Simulation summary

trigonal BAlN2 in P3m1, #156 by PBEsol on HSE06 bands+SOC → isotropically averaged electron mobility μ_e at room temperature 136.2 cm2/V·s, 300 K electron mobility parallel to the basal plane 97.13 cm2/V·s, electron mobility (∥ c, 300 K) 214.2 cm2/V·s
argutite (GeO2), (100) plane strained biaxially by +3% by PBEsol on HSE06 bands+SOC → isotropically averaged electron mobility μ_e at room temperature 476.6 cm2/V·s, average electron mobility in the strained plane at room temperature 516.8 cm2/V·s, 300 K electron mobility, perpendicular to the plane of strain 396.3 cm2/V·s
cubic Mg2Si, ε_[111] = +2%, uniaxial by PBEsol on HSE06 bands+SOC → isotropically averaged electron mobility μ_e at room temperature 439.0 cm2/V·s, electron mobility along the stress direction at room temperature 617.3 cm2/V·s, μ_n (⊥ stress, avg., 300 K) 349.8 cm2/V·s, Tr(μ_h)/3 at room temperature 184.8 cm2/V·s, longitudinal hole mobility μ_h (along the stress, T = 300 K) 67.79 cm2/V·s, mean hole mobility transverse to the applied stress at room temperature 243.4 cm2/V·s [measured: unstrained Mg2Si (Fm-3m): electron mobility 400 cm²/(V s) (298 K); unstrained Mg2Si (antifluorite, Fm-3m): hole mobility 70 cm²/(V s) (298 K)]
zinc-blende ZnS by PBEsol on HSE06 bands+SOC → isotropically averaged electron mobility μ_e at room temperature 459.9 cm2/V·s, average electron mobility in the strained plane at room temperature 459.9 cm2/V·s, 300 K electron mobility, perpendicular to the plane of strain 459.9 cm2/V·s, Tr(μ_h)/3 at room temperature 48.09 cm2/V·s, μ_h (strain-plane average, 300 K) 48.09 cm2/V·s, 300 K hole mobility in the direction normal to the strained plane 48.09 cm2/V·s [measured: electron mobility 180 cm²/(V s) (sphalerite, 298 K), hole mobility 10 cm²/(V s) (β, zincblende)]
InAlN2 in R-3m, +3.38% shear strain between [1-100] and [0001] by PBEsol on HSE06 bands+SOC → isotropically averaged electron mobility μ_e at room temperature 511.3 cm2/V·s, Tr(μ_h)/3 at room temperature 83.97 cm2/V·s
CdTe, P = 1 GPa by PBEsol on HSE06 bands+SOC → isotropically averaged electron mobility μ_e at room temperature 1320 cm2/V·s, Tr(μ_h)/3 at room temperature 113.4 cm2/V·s [measured: CdTe (F-43m) at ambient pressure: hole mobility 100 cm²/(V s) (maximum value); CdTe (zincblende, F-43m) at ambient pressure: electron mobility 1000 cm²/(V s) (300 K)]
w-BN in P63mc, at 2.5 GPa by PBEsol on HSE06 bands+SOC → isotropically averaged electron mobility μ_e at room temperature 2642 cm2/V·s, 300 K electron mobility parallel to the basal plane 2411 cm2/V·s, electron mobility (∥ c, 300 K) 3105 cm2/V·s, Tr(μ_h)/3 at room temperature 508.8 cm2/V·s, μ_h in the basal plane at room temperature 572.2 cm2/V·s, hole mobility parallel to c at room temperature 381.8 cm2/V·s [measured: BN (cubic, F-43m): hole mobility 500 cm²/(V s) (300 K, p-type, acceptor concentration 5e18 cm-3), hole mobility 500 cm²/(V s) (5e+18 carriers per cm³, Hall mobility, p-type); BN (zincblende, F-43m): electron mobility 200 cm²/(V s) (n-type, highest achieved, donor density 6e16 cm-3)]
wurtzite SiC, (11-20) plane strained biaxially by +0.8% by PBEsol on HSE06 bands+SOC → isotropically averaged electron mobility μ_e at room temperature 1596 cm2/V·s, average electron mobility in the strained plane at room temperature 1745 cm2/V·s, 300 K electron mobility, perpendicular to the plane of strain 1298 cm2/V·s, Tr(μ_h)/3 at room temperature 264.7 cm2/V·s, μ_h (strain-plane average, 300 K) 135.5 cm2/V·s, 300 K hole mobility in the direction normal to the strained plane 523.2 cm2/V·s [measured: unstrained SiC (4H, P63mc): hole mobility 120 cm²/(V s) (300 K, maximum); unstrained SiC (α): electron mobility 400 cm²/(V s) (300 K, pure material)]
rhombohedral InScN2 in R-3m, #166 by PBEsol on HSE06 bands+SOC (remark: doubtful) → isotropically averaged electron mobility μ_e at room temperature 109.4 cm2/V·s, 300 K electron mobility parallel to the basal plane 106.2 cm2/V·s, electron mobility (∥ c, 300 K) 115.9 cm2/V·s, Tr(μ_h)/3 at room temperature 149.1 cm2/V·s, μ_h in the basal plane at room temperature 184.2 cm2/V·s, hole mobility parallel to c at room temperature 78.78 cm2/V·s
NaCl-type SrSe by PBEsol on HSE06 bands+SOC → isotropically averaged electron mobility μ_e at room temperature 52.81 cm2/V·s
tetragonal Zn2MgO3 in I-4m2, #119, ε_[001] = +4.5%, uniaxial by PBEsol on HSE06 bands+SOC → isotropically averaged electron mobility μ_e at room temperature 210.6 cm2/V·s, electron mobility along the stress direction at room temperature 213.6 cm2/V·s, μ_n (⊥ stress, avg., 300 K) 209.1 cm2/V·s
ZnTe, (110) plane strained biaxially by -1% by PBEsol on HSE06 bands+SOC → isotropically averaged electron mobility μ_e at room temperature 1469 cm2/V·s, average electron mobility in the strained plane at room temperature 1451 cm2/V·s, 300 K electron mobility, perpendicular to the plane of strain 1506 cm2/V·s, Tr(μ_h)/3 at room temperature 239.2 cm2/V·s, μ_h (strain-plane average, 300 K) 291.0 cm2/V·s, 300 K hole mobility in the direction normal to the strained plane 135.6 cm2/V·s [measured: unstrained ZnTe (zinc blende, F-43m): hole mobility 100 cm²/(V s) (approximate); unstrained ZnTe (zincblende, F-43m): electron mobility 340 cm²/(V s) (300 K)]
tetragonal Zn2SSe in P-4m2, #115, (001) plane strained biaxially by -1% by PBEsol on HSE06 bands+SOC → isotropically averaged electron mobility μ_e at room temperature 560.8 cm2/V·s, average electron mobility in the strained plane at room temperature 560.6 cm2/V·s, 300 K electron mobility, perpendicular to the plane of strain 561.2 cm2/V·s, Tr(μ_h)/3 at room temperature 84.65 cm2/V·s, μ_h (strain-plane average, 300 K) 95.20 cm2/V·s, 300 K hole mobility in the direction normal to the strained plane 63.54 cm2/V·s
tetragonal InSc2N3 in I4/mmm, #139, ε_[001] = -1.2%, uniaxial by PBEsol on HSE06 bands+SOC → isotropically averaged electron mobility μ_e at room temperature 307.0 cm2/V·s, electron mobility along the stress direction at room temperature 0.474 cm2/V·s, μ_n (⊥ stress, avg., 300 K) 460.2 cm2/V·s, longitudinal hole mobility μ_h (along the stress, T = 300 K) 6.088 cm2/V·s
ZnSe, (001) plane strained biaxially by -1% by PBEsol on HSE06 bands+SOC → isotropically averaged electron mobility μ_e at room temperature 811.0 cm2/V·s, average electron mobility in the strained plane at room temperature 812.3 cm2/V·s, 300 K electron mobility, perpendicular to the plane of strain 808.4 cm2/V·s, Tr(μ_h)/3 at room temperature 87.93 cm2/V·s, μ_h (strain-plane average, 300 K) 94.98 cm2/V·s, 300 K hole mobility in the direction normal to the strained plane 73.82 cm2/V·s [measured: unstrained ZnSe (F-43m): electron mobility 400 cm²/(V s) (295 K, drift mobility, time of flight); unstrained ZnSe (zincblende, F-43m): hole mobility 28 cm²/(V s) (300 K, intrinsic)]
trigonal Mg2CaN2 in P-3m1, #164, (0001) plane strained biaxially by -2.4% by PBEsol on HSE06 bands+SOC → isotropically averaged electron mobility μ_e at room temperature 284.8 cm2/V·s, average electron mobility in the strained plane at room temperature 246.0 cm2/V·s, 300 K electron mobility, perpendicular to the plane of strain 362.3 cm2/V·s
trigonal AlGa2N3 in P3m1, #156 by PBEsol on HSE06 bands+SOC → isotropically averaged electron mobility μ_e at room temperature 1325 cm2/V·s, 300 K electron mobility parallel to the basal plane 1323 cm2/V·s, electron mobility (∥ c, 300 K) 1328 cm2/V·s, average electron mobility in the strained plane at room temperature 1323 cm2/V·s, 300 K electron mobility, perpendicular to the plane of strain 1328 cm2/V·s, Tr(μ_h)/3 at room temperature 58.61 cm2/V·s
orthorhombic LiC in Immm, #71 by PBEsol on HSE06 bands+SOC → isotropically averaged electron mobility μ_e at room temperature 89.46 cm2/V·s, average electron mobility in the strained plane at room temperature 82.91 cm2/V·s, 300 K electron mobility, perpendicular to the plane of strain 102.6 cm2/V·s
rock-salt SrS in Fm-3m by PBEsol on HSE06 bands+SOC → isotropically averaged electron mobility μ_e at room temperature 55.32 cm2/V·s, electron mobility along the stress direction at room temperature 55.32 cm2/V·s, μ_n (⊥ stress, avg., 300 K) 55.32 cm2/V·s
rhombohedral YKS2 in R-3m, #166 by PBEsol on HSE06 bands+SOC → isotropically averaged electron mobility μ_e at room temperature 35.23 cm2/V·s, 300 K electron mobility parallel to the basal plane 38.83 cm2/V·s, electron mobility (∥ c, 300 K) 28.04 cm2/V·s
trigonal AlScYN3 in P3m1, #156 by PBEsol on HSE06 bands+SOC → isotropically averaged electron mobility μ_e at room temperature 496.6 cm2/V·s, 300 K electron mobility parallel to the basal plane 498.7 cm2/V·s, electron mobility (∥ c, 300 K) 492.3 cm2/V·s, Tr(μ_h)/3 at room temperature 308.2 cm2/V·s, μ_h in the basal plane at room temperature 207.5 cm2/V·s, hole mobility parallel to c at room temperature 509.5 cm2/V·s
ZnO, (0001) plane strained biaxially by -2.25% by PBEsol on HSE06 bands+SOC → isotropically averaged electron mobility μ_e at room temperature 308.8 cm2/V·s, average electron mobility in the strained plane at room temperature 316.6 cm2/V·s, 300 K electron mobility, perpendicular to the plane of strain 293.3 cm2/V·s [measured: unstrained ZnO (P63mc): electron mobility 205 cm²/(V s) (298 K, Hall mobility)]
wurtzite BP in P6_3mc, #186 by PBEsol on HSE06 bands+SOC (remark: doubtful) → isotropically averaged electron mobility μ_e at room temperature 3428 cm2/V·s, 300 K electron mobility parallel to the basal plane 2732 cm2/V·s, electron mobility (∥ c, 300 K) 4820 cm2/V·s, Tr(μ_h)/3 at room temperature 1958 cm2/V·s, μ_h in the basal plane at room temperature 2109 cm2/V·s [measured: BP (F-43m): hole mobility 70 cm²/(V s) (300 K); BP (sphalerite, low-temperature, F-43m): hole mobility 70 cm²/(V s) (298 K); BP (zincblende, F-43m): electron mobility 120 cm²/(V s)]
ZnGeN2 in R-3m, -0.5% biaxial strain in the (0001) plane by PBEsol on HSE06 bands+SOC → isotropically averaged electron mobility μ_e at room temperature 227.9 cm2/V·s, average electron mobility in the strained plane at room temperature 241.8 cm2/V·s, 300 K electron mobility, perpendicular to the plane of strain 200.1 cm2/V·s, Tr(μ_h)/3 at room temperature 66.78 cm2/V·s, μ_h (strain-plane average, 300 K) 53.09 cm2/V·s, 300 K hole mobility in the direction normal to the strained plane 94.18 cm2/V·s [measured: ZnGeN2 (phase not stated): electron mobility 17 cm²/(V s) (298 K, Hall mobility, highest among MOCVD films on sapphire, unintentional n-type 2e18-2e19 cm-3)]